DFT results

Task: estimate the MACE-MPA-0 (machine-learned potential) result for ordered Hf0.5Ti0.5O2 in #166 (at 5 GPa).
Answer: cell volume per atom 9.9 Å3/atom

Q: What does DFT (PBEsol) give for CuCd5O6 in #157 (remark: doubtful)?
A: The electronic density of states near the Fermi level (within about 0.4 eV) is 0.323 states/eV per atom and the spin polarization near the Fermi level is -69.48 %.

Task: estimate the r2SCAN meta-GGA result for ScAu2FeO4 in #12 (remark: doubtful).
Answer: hole effective mass m_h* harmonically averaged over directions 0.658 m_e

Task: estimate the PET-OMat-S (machine-learned potential) result for Zr3NbC4 in #166 ((0001)-plane biaxial strain: +2%).
Answer: cell volume per atom 12.9 Å3/atom

Task: estimate the DFT-LDA result for ordered WS0.5Se1.5 in #31 ((001)-plane biaxial strain: -1.5%) (remark: doubtful).
Answer: conduction-band effective mass 0.41 m_e

Q: What does GW (G0W0 from PBE) give for CuAu-ordered Ga0.5Al0.5N (biaxially strained by +2% in the (001) plane, cell otherwise fixed)?
A: The theoretical E_g (direct) is 3.668 eV.

Q: What does DFT (PBE) give for TiIrO3 in #148?
A: The theoretical bandgap is 0.00 eV.

Q: What does r2SCAN meta-GGA give for SiO2 in #139 ((001)-plane biaxial strain: +1.5%)?
A: The relative change in the (001) interplanar spacing is -1.342 %.

Task: estimate the vdW-DF-cx result for a 2D sheet of ZrHf2S6.
Answer: theoretical E_g (direct) 1.153 eV

Task: estimate the MACE-MPA-0 (machine-learned potential) result for Ba3Ti2SnO9 in #123 (remark: without LO-TO splitting).
Answer: highest phonon wavenumber at q = 0 (without LO–TO splitting) 653 cm⁻¹

Task: estimate the DFT (PBEsol) result for ilmenite-type MnSnO3 (uniaxial strain ε = +0.75% along [1-100]) (remark: doubtful: the gap is so narrow that the bands may be crossed or inverted).
Answer: theoretical E_g (direct) 0.120 eV

Task: estimate the GLLB-SC result for a 2D sheet of HgBr2 (remark: doubtful).
Answer: hole effective mass m_h* harmonically averaged over directions 1.193 m_e

Q: What does DFT (PBE) give for a sheet of TaTeSe?
A: The electronic density of states near the Fermi level (within about 0.2 eV) is 0.923 states/eV per atom.

Task: estimate the LDA (VWN) result for wurtzite CuI (remark: doubtful: it includes the strain energy of another functional's geometry).
Answer: energy per atom referenced to the P-3m1 structure 6.44 meV atom⁻¹

Q: What does PET-MAD-S 1.6+D3(BJ) (machine-learned potential) give for HfSSe in #10?
A: The bulk modulus B is 33 GPa.

Q: What does DFT (PBEsol) give for ordered Cd0.75Zn0.25Te in #65?
A: The electronic density of states near the Fermi level (within about 0.2 eV) is 0.294 states/eV per atom.

Q: What does DFT (PBE) give for MgCu2 in #139 (uniaxial strain ε = +1.5% along [100])?
A: The electronic density of states near the Fermi level (within about 0.2 eV) is 0.323 states/eV per atom, the Fermi-surface average of v_F is 10.40 10⁵ m/s and the uniaxial tensile stress (negative in compression) is -0.338 GPa.

Task: estimate the MACE-MPA-0 (machine-learned potential) result for tetragonal BaTiO3 in #99 (uniaxial strain ε = +0.5% along [100]).
Answer: energy difference ΔE with respect to the unstrained lattice 0.188 meV atom⁻¹ and uniaxial tensile stress (negative in compression) 0.887 GPa

Task: estimate the DFT-LDA result for AuGaBr4 in #65.
Answer: electronic density of states near the Fermi level (within about 0.2 eV) 0.206 states/eV per atom

Q: What does PET-MAD-S 1.6 (machine-learned potential) give for LaPt2Si in R-3m (+2% uniaxial strain along [11-20])?
A: The energy difference ΔE with respect to the unstrained lattice is 3.914 meV atom⁻¹ and the uniaxial tensile stress (negative in compression) is 3.075 GPa.

Q: What does DFT (PBEsol) give for Zr5C2N3 in #166 ((0001)-plane biaxial strain: -2.4%)?
A: The theoretical bandgap is 0.00 eV.

Task: estimate the HSE06@PBE result for a 2D sheet of Sb2SeTe2 (remark: doubtful: the step to a band edge, which was taken from another method's bands, may not hold here).
Answer: theoretical bandgap 1.21 eV

Task: estimate the r2SCAN meta-GGA result for a 2D sheet of Bi2S3.
Answer: theoretical E_g (direct) 1.776 eV

When Si3N4 (amorphous) is measured, the electron mass is 0.5 m_e (film, approximate value).
Task: estimate the GFN1-xTB (tight binding) result for alpha-Si3N4 in #159 (biaxially strained by +2.4% in the (11-20) plane, cell otherwise fixed).
Answer: conduction-band effective mass 0.89 m_e

Task: estimate the SCAN result for ScNbSe3 in R-3 (remark: doubtful: it includes the strain energy of another functional's geometry).
Answer: E_form -1.31 eV/atom

Task: estimate the DFT (PBEsol) result for HfZr2CN2 in P3m1.
Answer: cell volume per atom 12.0 Å3/atom

Q: What does DFT (PBE) give for MgSiAs2 in P3m1?
A: The electronic density of states near the Fermi level (within about 0.2 eV) is 0.224 states/eV per atom and the Fermi-surface average of v_F is 2.648 10⁵ m/s.

Q: What does WC give for Sc2GaAlO6 in Cm?
A: The E_form is -3.09 eV/atom.

Task: estimate the vdW-DF-cx result for HfZrN2 in P3m1 (remark: doubtful: it includes the strain energy of another functional's geometry).
Answer: E_form -2.19 eV/atom

Task: estimate the HSE06 hybrid DFT result for a 2D sheet of TiS2 (lattice parameters set to ZrS2 values).
Answer: theoretical E_g (direct) 1.537 eV

When GaAs (zincblende, F-43m) is measured, the density is 5.32 g/cm³ (300 K).
Q: What does r2SCAN meta-GGA give for rock-salt GaAs in Fm-3m?
A: The volumetric mass density is 6.347 g/cm3, the mean nearest-neighbor separation is 2.665 angstrom, the a-axis lattice constant is 5.329 angstrom and the shortest Ga–X distance (X any atom) is 2.665 angstrom.

When LaCo5 (P6/mmm) is measured, the ordered moment is 1.76 μB (for Co, 293 K, time-of-flight neutron powder diffraction).
Q: What does DFT (PBE) give for CaCu5-type LaCo5?
A: The electronic density of states near the Fermi level (within about 0.2 eV) is 1.678 states/eV per atom, the spin polarization near the Fermi level is -81.15 % and the largest single-site spin moment (m_max) is 1.498 μ_B.